Computed values

The (010) surface of ZrTiMo2C4 (C2/m) (7.7 Å film) was studied in HISS, where its calculated band gap equals 0.00 eV.
Ti4Nb4Mo4Co3Cu (P-43m, #215) was studied in HSE06, where its near-Fermi-level density of states (DOS, window half-width ≈ 0.4 eV) equals 0.516 states/eV per atom.
Within r2SCAN, a substitutional Zn impurity at the Ir site (Zn_Ir) in A15 Cr3Ir (on 1 of 8 sublattice sites) is found to have a unit-cell parameter a of 4.603 Å, an average distance from the dopant site to its 12 nearest neighbors of 2.545 Å and a volumetric strain based on volume per atom of -0.503 %.
Within PBEsol, UFeSi (Pnma, #62) is found to have a unit-cell parameter a of 7.222 Å, a unit cell dimension b of 3.835 Å and a c of 6.395 Å. In the lab, it shows a = 6.996, b = 4.06, c = 6.856 Å (diffraction, on the paper's own axes).
Within r2SCAN, the YVGe(100) surface (P4/nmm, #129) (t_film = 7.7 Å) (remark: doubtful) is found to have a magnetic moment per atom of 0.04 μB/atom.
A free-standing 2D crystal of HfSn4S9Se was studied in HSE06, where its EA equals 5.38 eV.
Within B1WC, rhombohedral LaAlO3 is found to have a calculated max. energy gap near E_F of 5.167 eV and a calculated HOMO-LUMO gap of 5.167 eV. Measurements on it find a band gap of 5.6 eV (single crystal, optical measurement).
Within OFR2, neutral antisite B on the P sublattice (B_P) (site 4 of 4) in B3P2Sb (P3m1, #156) (48-atom host supercell) (remark: doubtful: the moment doesn't fit the electron count, so bands are partly filled on this k-mesh) is found to have a total spin magnetic moment of the cell of 0.734 μB and a max. atomic spin moment m_s of 0.090 μB.
Within r2SCAN+rVV10, a neutral Al interstitial (Al_i) in Sc3In3Al2N8 (P3m1, #156) (32-atom supercell, referenced to the pure elements) is found to have a formation enthalpy of 4.32 eV.
Within PBEsol, the LaTa2Fe3(110) surface (P4/mmm, #123) (t_film = 4.3 Å) is found to have a magnetic moment per atom of 0.41 μB/atom.
Within PET-MAD-S 1.6 (machine-learned potential), the YSc2N3(100) surface (Cmcm, #63) (t_film = 11.4 Å) is found to have a surface energy σ of 1.64 J m⁻².
Within rVV10, a free-standing 2D crystal of BiSBr (P2_1/m, #11) (2 monolayers) is found to have an EA of 5.22 eV.
Within PBEsol+DMFT, a substitutional P impurity at the S site (P_S) (next to 3 Cr and 1 Mg) in Mg2InCr3S8 (R-3m, #166) (on 1 of 16 sublattice sites) (remark: not the ground state) is found to have a highest long-lived on-site d-electron moment in the paramagnetic (PM) phase of 3.160 μB and an instantaneous d-shell moment (maximum over sites) of 3.366 μB.
Neutral antisite Pt on the vanadium sublattice (Pt_V) in V2FePt6 (P-62m, #189) (27-atom supercell, referenced to the pure elements) was studied in r2SCAN (remark: not the ground state; doubtful: it includes the strain energy of another functional's geometry), where its formation enthalpy equals 1.34 eV.
ScAlO3 perovskite (Pnma) was studied in HSE06, where its calculated max. energy gap near E_F equals 6.575 eV and its calculated HOMO-LUMO gap equals 6.575 eV.
The (101) surface of Rh3Si (I4/mcm) (8.6 Å film) was studied in HSE06, where its calculated band gap equals 0.00 eV.
Mo3Si4C7 (R3m) was studied in PBEsol, where its formation enthalpy equals 0.14 eV/atom.
Within v2-sregTM, IrRh3P8 (P1, #1) is found to have an electron effective mass of 1.61 mₑ.
Within rev-vdW-DF2, a substitutional Sb impurity at the Cd site (Sb_Cd) in Cd2HgZnSe4 (Amm2, #38) (on 1 of 8 sublattice sites) (remark: doubtful: it includes the strain energy of another functional's geometry) is found to have a ΔE_sub of 2.02 eV.
Within PBEsol, a neutral Sc interstitial (Sc_i) in Sc5In2Al (I4/mmm, #139) (32-atom supercell, referenced to the pure elements) is found to have a formation enthalpy of 2.01 eV.
the AuTlS2(100) surface (P4/mbm, #127) (t_film = 3.7 Å) was studied in r2SCAN, where its EA equals 4.64 eV.
Within r2SCAN, CaAu5Ge2 (Immm, #71) is found to have a crystal density of 12.15 g/cm^3, a mean distance to the closest neighbouring atom of 2.590 Å, a unit-cell parameter a of 4.274 Å, a unit cell dimension b of 7.257 Å, a c of 10.31 Å and a mean Ge–neighbor distance (7 nearest neighbors) of 2.689 Å.
Within HSE06, neutral antisite Sb on the Au sublattice (Sb_Au) (next to 5 Sb and 1 Sn) in Au3SnSb2 (I4/mmm, #139) (30-atom host supercell) is found to have a near-Fermi-level density of states (DOS, window half-width ≈ 0.4 eV) of 0.367 states/eV per atom.
Within HSE06, the (100) surface of Rb2NaZrOF5 (I4mm) (12.3 Å film) is found to have a calculated band gap of 5.81 eV.
Within r2SCAN, InSb (P3m1, #156) is found to have a unit-cell parameter a of 4.623 Å and a c of 7.609 Å.
A substitutional Sn impurity at the In site (Sn_In) in InGa2AlP4 (P3m1, #156) (on 1 of 4 sublattice sites) was studied in PBEsol, where its ΔE_sub equals 0.99 eV.
Within r2SCAN, neutral antisite Ta on the Si sublattice (Ta_Si) in Ba3Fe3Si2TaO14 (P321, #150) (46-atom host supercell) (remark: not the ground state) is found to have a calculated max. energy gap near E_F of 1.596 eV and a calculated HOMO-LUMO gap of 0.095 eV.
Within PBEsol, a free-standing 2D crystal of Ag2TeI6 is found to have an EA of 4.31 eV.
Within r2SCAN+rVV10, the Ti3Ru3Ni2Al2(010) surface (Amm2, #38) (t_film = 4.1 Å) is found to have a surface energy σ of 2.51 J m⁻².
Within r2SCAN, a neutral Pt-on-Al antisite (site 2 of 3) in Sr2Pt3PdAl4 (P-4m2) (30-atom cell) is found to have a near-Fermi-level density of states (DOS, window half-width ≈ 0.4 eV) of 0.426 states/eV per atom.
Within PBEsol, TiNbGaC (P-3m1, #164) is found to have a near-Fermi-level density of states (DOS, window half-width ≈ 0.4 eV) of 0.339 states/eV per atom.
Within optPBE-vdW, P substituting for O (site 1 of 2) in CdBi2PbO6 (R3) (1 in 24) is found to have a total spin magnetic moment of the cell of 0.999 μB and a max. atomic spin moment m_s of 0.249 μB.